Simulation summary

PbSiCl6 (P312); GW (G₀W₀@PBE); calculated direct band gap: 5.565 eV
wurtzite GaN (P63mc); GW (G₀W₀@PBE); calculated direct band gap: 2.826 eV [expt.: band gap = 3.42 eV (wurtzite, 300 K)]
tetragonal Ba₂CaWO₆ (No. 87); rSCAN; calculated direct band gap: 3.039 eV [expt.: band gap = 3.6 eV (powder, diffuse reflectance)]
Mg2ZnO3 (P-3m1), -1% uniaxial strain along [0001]; GW (G₀W₀@PBE); calculated direct band gap: 5.199 eV
hexagonal ordered GaSe₀.₅S₀.₅ (No. 187), [11̄00] axis strained uniaxially by +1%; PBE+D3(BJ); calculated direct band gap: 0.952 eV
SrPbTiSnO6 (Pmm2), +3% biaxial strain in the (001) plane; DFT (PBE); calculated direct band gap: 2.642 eV
tetragonal LaYAl₂O₆ (No. 121), [110] axis strained uniaxially by -1.2%; DFT (PBEsol); calculated direct band gap: 3.570 eV
hexagonal InAlS₃ (No. 194), [112̄0] axis strained uniaxially by -0.5%; DFT-LDA; calculated direct band gap: 1.129 eV
trigonal ZrSi₃Ge₄ (No. 156); rSCAN; calculated direct band gap: 0.692 eV
Cd2SeTe (P3m1), -1.5% biaxial strain in the (11-20) plane; r2SCAN meta-GGA; calculated direct band gap: 0.733 eV
trigonal Hf₂ZrO₆ (No. 164); DFT (PBE); calculated direct band gap: 3.670 eV
tetragonal RbAgO (No. 139), -1% (100) biaxial strain; GLLB-SC; calculated direct band gap: 3.604 eV